First-principles data

When MgTm (Pm-3m) is measured, the volume is 26.35 Å³/atom (diffraction). At the DFT (PBE) level, cubic MgTm (Pm-3m, No. 221) shows a mean atomic volume of 29 Å³/atom.
According to DFT (PBEsol), tetragonal LiInO (P4/mmm, No. 123) has a mean atomic volume of 13 Å³/atom.
At the DFT (LDA) level, B2 titanium monoaluminide (Pm-3m, No. 221) shows a mean atomic volume of 15 Å³/atom.
Experimentally, VPO5 (Pnma) has a volume of 11.87 Å³/atom (diffraction). According to PET-OMat-S+D3(BJ) (machine-learned potential), monoclinic oxovanadium(V) phosphate (VPO5) (C2/c, No. 15) has a mean atomic volume of 11 Å³/atom.
According to DFT (PBEsol), rhombohedral AlBi2ScO6 (R3, No. 146) has a mean atomic volume of 13 Å³/atom.
In experiments on CsI (Pm-3m), the volume is 47.62 Å³/atom (diffraction). According to LAK, cubic caesium iodide (CsI) (Fm-3m, No. 225) has a mean atomic volume of 58 Å³/atom.
When Zr0.5Ti0.5Se2 (P2/m) at ambient pressure is measured, the volume is 23.13 Å³/atom (diffraction). According to PET-OMAD-S (machine-learned potential), tetragonal ordered Zr0.5Ti0.5Se2 (P-4m2, No. 115) (under 2 GPa) has a mean atomic volume of 21 Å³/atom.
Experimentally, CdSe (P63mc) has a volume of 28.05 Å³/atom (diffraction). According to RPBE, zinc blende cadmium(II) selenide has a mean atomic volume of 31 Å³/atom.
At the EAM (force field) level, cubic PtMg (Pm-3m, No. 221) shows a mean atomic volume of 18 Å³/atom.
Measurements on Ni4Mo (I4/m) find a volume of 11.66 Å³/atom (diffraction). At the SevenNet-0 (machine-learned potential) level, tetragonal Ni4Mo (I4/m, No. 87) shows a mean atomic volume of 12 Å³/atom.
According to DFT (PBE), monoclinic TiSiP2O (Cc, No. 9) has a mean atomic volume of 20 Å³/atom.
According to PET-OMat-S (machine-learned potential), orthorhombic ordered Sn0.5Ge0.25Si0.25 (Pmm2, No. 25) (biaxially strained by +2% in the (001) plane) has a mean atomic volume of 29 Å³/atom.
At the DFT (PBE) level, InAg3O2 (R-3m) shows a mean atomic volume of 20 Å³/atom.
According to DFT (PBE), cubic SnCu2Ag (F-43m, No. 216) has a mean atomic volume of 16 Å³/atom.
At the DFT (PBE) level, monoclinic Sb2AsPO10 (C2, No. 5) (uniaxial strain ε = -0.75% along [001]) shows a mean atomic volume of 13 Å³/atom.
According to PET-MAD-S 1.6 (machine-learned potential), Hf2TiNiSi4 (Pm) has a mean atomic volume of 15 Å³/atom.
At the GFN1-xTB (tight binding) level, W2Mo2S3Se5 (P3m1) shows a mean atomic volume of 18 Å³/atom.
At the DFT (LDA) level, cubic ScRuLa2O6 (Fm-3m, No. 225) shows a mean atomic volume of 12 Å³/atom.
Experimentally, SrTiO3 (Pm-3m) has a volume of 11.91 Å³/atom (diffraction). At the CHGNet 0.3.0 (machine-learned potential) level, cubic perovskite strontium titanium trioxide shows a mean atomic volume of 12 Å³/atom.
At the DFT (PBEsol) level, monoclinic MnCdSe2 (Cm, No. 8) (biaxially strained by -0.8% in the (010) plane) shows a mean atomic volume of 26 Å³/atom.
When unstrained FeSb2 (Pnnm) is measured, the volume is 20.32 Å³/atom (diffraction). At the DFT (PBEsol) level, tetragonal iron diantimonide (FeSb2) (I4/mcm, No. 140) (uniaxial strain ε = -0.5% along [001]) shows a mean atomic volume of 19 Å³/atom.
At the PBE+D3(BJ) level, monoclinic Hf4SSe6Te (Pm, No. 6) shows a mean atomic volume of 25 Å³/atom.
According to SevenNet-l3i5 (machine-learned potential), orthorhombic Pb2Cs2I3Br3 (Pmm2, No. 25) has a mean atomic volume of 48 Å³/atom.
According to optB88-vdW, hexagonal ReWS4 (P-6m2, No. 187) (under 1.5 GPa) has a mean atomic volume of 18 Å³/atom.